DFT results

PBEsol predicts that NbZn2Si (P4/mmm) (remark: without LO-TO splitting) has an ω_max(Γ) of 316 cm-1.
SG4 gives rhombohedral Cd4PbS4Se (R3m, rhombohedral) an E_form of -0.5 eV atom⁻¹.
HISS gives cubic MgHf3N4 (Pm-3m, cubic) a lowest Γ-point phonon frequency excluding acoustic modes (imaginary reported as negative) of 148.4 cm-1.
r2SCAN gives Ba5SSe4 (Immm) (+1.6% uniaxial strain along [010]) a cell volume per atom of 36 Å³/atom.
AM05 predicts that orthorhombic FeNi4 (Immm, orthorhombic) ((100)-plane biaxial strain: +3%) has a density of states within about 0.2 eV of the Fermi energy of 1.266 states/eV per atom, a spin polarisation in the vicinity of the Fermi level of -73.56 % and a maximum site-projected spin moment of 2.747 Bohr magnetons.
PBEsol gives tetragonal CaLuRh2 (P4/mmm, tetragonal) a lowest Γ-point phonon frequency excluding acoustic modes (imaginary reported as negative) of 102.9 cm-1, a 300 K lattice-scattering resistivity in the basal plane of 3.390 micro-ohm cm, a c-axis electron-phonon resistivity at 300 K of 3.582 micro-ohm cm, an EPC constant λ of 0.093 and an electron mean free path at 300 K of 39.72 nm.
r2SCAN-L predicts that orthorhombic Pb2IrO3 (Immm, orthorhombic) has a density of states within about 0.2 eV of the Fermi energy of 0.298 states/eV per atom.
MACE-MPA-0 (machine-learned potential) predicts that tetragonal Ru2Rh3Al5 (P4/mmm, tetragonal) has an E_form of -1.0 eV atom⁻¹.
HSE06+D3(BJ) predicts that triclinic HfNbSn2S4Se4 (P-1, triclinic) has a calculated band gap E_g of 0.0 eV.
When TiO2 (P42/mnm) is measured, the volume is 10.40 Å³/atom (diffraction). MACE-MPA-0 (machine-learned potential) predicts that orthorhombic TiO2 (Ibam, orthorhombic) has a cell volume per atom of 20 Å³/atom.
HISS predicts that tetragonal Sr2BiH2 (I4/mmm, tetragonal) has a density of states within about 0.4 eV of the Fermi energy of 0.129 states/eV per atom.
HSE06+D3(BJ) gives trigonal ordered HfS0.5SeTe0.5 (P3m1, trigonal) (-0.75% axial strain in the [11-20] direction) a cell volume per atom of 24 Å³/atom.